Calculated properties

compound	symmetry	theory	result	lab value
orthorhombic Ca₂InPd₂	Cmmm	r2SCAN meta-GGA	electric field gradient (EFG) Vzz at calcium nuclei 2.05 ×10²¹ V/m²; Ca-site field-gradient asymmetry parameter 0.64; Ca NQCC (absolute value) 2.03 MHz; highest NQR transition frequency for Ca 0.415 MHz; electric field gradient (EFG) Vzz at palladium nuclei 8.73 ×10²¹ V/m²; Pd-site field-gradient asymmetry parameter 0.78	-
trigonal Ge₂K₂O₇Sn₂	P3̄m1	r2SCAN meta-GGA	electric field gradient (EFG) Vzz at germanium nuclei 7.74 ×10²¹ V/m²; Ge-site field-gradient asymmetry parameter 0.00; Ge NQCC (absolute value) 36.7 MHz; highest NQR transition frequency for Ge 6.11 MHz	-
hexagonal BPaSi	P6̄m2	r2SCAN meta-GGA	electric field gradient (EFG) Vzz at silicon nuclei -1.96 ×10²¹ V/m²; Si-site field-gradient asymmetry parameter 0.00; electric field gradient (EFG) Vzz at boron nuclei -0.19 ×10²¹ V/m²; B-site field-gradient asymmetry parameter 0.00; B NQCC (absolute value) 0.182 MHz; highest NQR transition frequency for B 0.091 MHz	-
CuAmOTe	P4/nmm	r2SCAN meta-GGA	electric field gradient (EFG) Vzz at copper nuclei 0.16 ×10²¹ V/m²; Cu-site field-gradient asymmetry parameter 0.00; Cu NQCC (absolute value) 0.860 MHz; highest NQR transition frequency for Cu 0.430 MHz; electric field gradient (EFG) Vzz at oxygen nuclei -0.94 ×10²¹ V/m²; O-site field-gradient asymmetry parameter 0.00	-
hexagonal MgScZn₄	P6/mmm	r2SCAN meta-GGA	electric field gradient (EFG) Vzz at scandium nuclei -0.72 ×10²¹ V/m²; Sc-site field-gradient asymmetry parameter 0.00; Sc NQCC (absolute value) 3.84 MHz; highest NQR transition frequency for Sc 0.823 MHz; electric field gradient (EFG) Vzz at magnesium nuclei -1.35 ×10²¹ V/m²; Mg-site field-gradient asymmetry parameter 0.00	-
orthorhombic Ga₃GeLa	Cmcm	r2SCAN meta-GGA	electric field gradient (EFG) Vzz at lanthanum nuclei 1.53 ×10²¹ V/m²; La-site field-gradient asymmetry parameter 0.92; La NQCC (absolute value) 7.63 MHz; highest NQR transition frequency for La 1.48 MHz; electric field gradient (EFG) Vzz at germanium nuclei 4.61 ×10²¹ V/m²; Ge-site field-gradient asymmetry parameter 0.79	-
orthorhombic AlHf₅	Cmmm	r2SCAN meta-GGA	electric field gradient (EFG) Vzz at aluminum nuclei 0.83 ×10²¹ V/m²; Al-site field-gradient asymmetry parameter 0.05; Al NQCC (absolute value) 2.94 MHz; highest NQR transition frequency for Al 0.882 MHz	-
orthorhombic B₃BeW₄	Pmm2	r2SCAN meta-GGA	electric field gradient (EFG) Vzz at beryllium nuclei -0.06 ×10²¹ V/m²; Be-site field-gradient asymmetry parameter 0.71; Be NQCC (absolute value) 0.078 MHz; highest NQR transition frequency for Be 0.042 MHz	-
cubic Ba₂O₆PaW	Fm3̄m	r2SCAN+U	electric field gradient (EFG) Vzz at barium nuclei 0.00 ×10²¹ V/m²; electric field gradient (EFG) Vzz at tungsten nuclei 0.21 ×10²¹ V/m²; W-site field-gradient asymmetry parameter 0.00; electric field gradient (EFG) Vzz at oxygen nuclei 1.18 ×10²¹ V/m²; O-site field-gradient asymmetry parameter 0.11; O NQCC (absolute value) 0.731 MHz	-
trigonal Cl₆CrMgRb	P312	r2SCAN+U+rVV10	electric field gradient (EFG) Vzz at chlorine nuclei 10.5 ×10²¹ V/m²; Cl-site field-gradient asymmetry parameter 0.71; Cl NQCC (absolute value) 20.8 MHz; highest NQR transition frequency for Cl 11.2 MHz	-
tetragonal In	I4/mmm	r2SCAN meta-GGA	electric field gradient (EFG) Vzz at indium nuclei 1.54 ×10²¹ V/m²; In-site field-gradient asymmetry parameter 0.00; In NQCC (absolute value) 28.8 MHz; highest NQR transition frequency for In 4.80 MHz	quadrupole coupling 45.24 MHz (for In, for ¹¹⁵In, at 4.2 K, by nuclear quadrupole resonance, on a polycrystal)
orthorhombic FeIrNiTi	Pmmm	r2SCAN meta-GGA	electric field gradient (EFG) Vzz at titanium nuclei 1.65 ×10²¹ V/m²; Ti-site field-gradient asymmetry parameter 0.51; Ti NQCC (absolute value) 9.83 MHz; highest NQR transition frequency for Ti 2.05 MHz; electric field gradient (EFG) Vzz at iron nuclei 5.54 ×10²¹ V/m²; Fe-site field-gradient asymmetry parameter 0.88	-
Mg3TiIr2	Fd-3m	r2SCAN meta-GGA	electric field gradient (EFG) Vzz at magnesium nuclei -3.02 ×10²¹ V/m²; Mg-site field-gradient asymmetry parameter 0.62; Mg NQCC (absolute value) 14.5 MHz; highest NQR transition frequency for Mg 4.09 MHz; electric field gradient (EFG) Vzz at titanium nuclei -3.30 ×10²¹ V/m²; Ti-site field-gradient asymmetry parameter 0.00	-
monoclinic Cl₁₂GePb₅	C2/m	r2SCAN+rVV10	electric field gradient (EFG) Vzz at germanium nuclei 2.17 ×10²¹ V/m²; Ge-site field-gradient asymmetry parameter 0.04; Ge NQCC (absolute value) 10.3 MHz; highest NQR transition frequency for Ge 1.72 MHz	-
trigonal AlCsO₈Se₂	P3̄	r2SCAN meta-GGA	electric field gradient (EFG) Vzz at cesium nuclei 5.56 ×10²¹ V/m²; Cs-site field-gradient asymmetry parameter 0.00; Cs NQCC (absolute value) 0.461 MHz; highest NQR transition frequency for Cs 0.099 MHz; electric field gradient (EFG) Vzz at aluminum nuclei -0.025 ×10²¹ V/m²; Al-site field-gradient asymmetry parameter 0.00	-
tetragonal NiTi₅Zn₄	P4/mmm	r2SCAN meta-GGA	electric field gradient (EFG) Vzz at nickel nuclei -2.62 ×10²¹ V/m²; Ni-site field-gradient asymmetry parameter 0.00; Ni NQCC (absolute value) 10.3 MHz; highest NQR transition frequency for Ni 5.13 MHz	-
TlUBr4	C2/c	r2SCAN+U	electric field gradient (EFG) Vzz at thallium nuclei 6.48 ×10²¹ V/m²; Tl-site field-gradient asymmetry parameter 0.10	-
tetragonal CuRh	P4/nmm	r2SCAN meta-GGA	electric field gradient (EFG) Vzz at rhodium nuclei -1.17 ×10²¹ V/m²; Rh-site field-gradient asymmetry parameter 0.00; electric field gradient (EFG) Vzz at copper nuclei 0.32 ×10²¹ V/m²; Cu-site field-gradient asymmetry parameter 0.00; Cu NQCC (absolute value) 1.71 MHz; highest NQR transition frequency for Cu 0.857 MHz	-
tetragonal Cr₃VW₄	P4/mmm	r2SCAN meta-GGA	electric field gradient (EFG) Vzz at vanadium nuclei 1.27 ×10²¹ V/m²; V-site field-gradient asymmetry parameter 0.00; V NQCC (absolute value) 1.60 MHz; highest NQR transition frequency for V 0.343 MHz	-
Na2Cd2PoO6	C2/m	r2SCAN meta-GGA	electric field gradient (EFG) Vzz at sodium nuclei -0.56 ×10²¹ V/m²; Na-site field-gradient asymmetry parameter 0.63; Na NQCC (absolute value) 1.40 MHz; highest NQR transition frequency for Na 0.744 MHz; electric field gradient (EFG) Vzz at cadmium nuclei 8.24 ×10²¹ V/m²; Cd-site field-gradient asymmetry parameter 0.23	-
orthorhombic Au₃Ba₂Ga	Fmmm	r2SCAN meta-GGA	electric field gradient (EFG) Vzz at gallium nuclei 8.35 ×10²¹ V/m²; Ga-site field-gradient asymmetry parameter 0.31; Ga NQCC (absolute value) 34.5 MHz; highest NQR transition frequency for Ga 17.5 MHz	-
triclinic In₂SSe₃Zn	P1	r2SCAN+rVV10	electric field gradient (EFG) Vzz at zinc nuclei -0.94 ×10²¹ V/m²; Zn-site field-gradient asymmetry parameter 0.46; Zn NQCC (absolute value) 2.76 MHz; highest NQR transition frequency for Zn 0.797 MHz; electric field gradient (EFG) Vzz at sulfur nuclei -8.90 ×10²¹ V/m²; S-site field-gradient asymmetry parameter 0.35	-
hexagonal Al₃RuSc₂	P6₃/mmc	r2SCAN meta-GGA	electric field gradient (EFG) Vzz at scandium nuclei 2.14 ×10²¹ V/m²; Sc-site field-gradient asymmetry parameter 0.00; Sc NQCC (absolute value) 11.4 MHz; highest NQR transition frequency for Sc 2.44 MHz; electric field gradient (EFG) Vzz at ruthenium nuclei -1.40 ×10²¹ V/m²; Ru-site field-gradient asymmetry parameter 0.00	-
monoclinic Si₂Sn₂Y₃	C2/m	r2SCAN meta-GGA	electric field gradient (EFG) Vzz at tin nuclei -13.7 ×10²¹ V/m²; Sn-site field-gradient asymmetry parameter 0.21; electric field gradient (EFG) Vzz at silicon nuclei -3.94 ×10²¹ V/m²; Si-site field-gradient asymmetry parameter 0.18	-